## Zn2CdMgO4(0 1 0) surface (Amm2, No. 38), 4.0 Å thick film
GGA-PBE results
E_surf: 2.4 J m⁻²

## anatase HfO2(1 0 0) surface, 8.0 Å thick film
PW91 results
calculated min. direct gap: 4.759 eV
lab value: bulk HfO2 (phase not stated): smallest direct gap = 5.9 eV

## GaIn2As3(1 0 0) surface (Imm2, No. 44), 4.2 Å thick film
MACE-MPA-0 (machine-learned potential) results
E_surf: 0.4 J m⁻²

## CaGe(0 0 1) surface (Cmcm, No. 63), 7.9 Å thick film
DFT-LDA results
average nearest-neighbour interatomic distance: 2.778 Å
slab thickness between the outermost nuclei: 6.229 Å
minimum interatomic distance: 2.472 Å

## ordered Cd0.5Hg0.5S (P3m1, No. 156)
SevenNet-0 (machine-learned potential) results
cell volume per atom: 27 Å³ per atom

## rhombohedral Sb (R-3m)
DFT-LDA results
remark: doubtful
density of states within about 0.4 eV of the Fermi energy: 0.162 states/eV per atom

## ordered Al0.5Ga0.5Cl3 (C2, No. 5)
HSE06@PBE results
calculated band gap: 5.1 eV

## GaAlAsSb (Pm)
PET-OMat-S+D3(BJ) (machine-learned potential) results
cell volume per atom: 26 Å³ per atom

## BiSb3Se6 (Cm, No. 8)
rev-vdW-DF2 results
cell volume per atom: 27 Å³ per atom

## Y2O3(0001) surface (R-3c, No. 167), 10.0 Å thick film
GGA-PBEsol results
ionisation energy: 3.6 eV

## diamond cubic Si (Fd-3m)
GFN1-xTB (tight binding) results
cell volume per atom: 22 Å³ per atom
lab value: volume = 20.02 Å³/atom (diffraction)

## wurtzite AlP(11-20) surface (P6_3mc, No. 186), 9.7 Å thick film
r²SCAN results
ionisation energy: 6.0 eV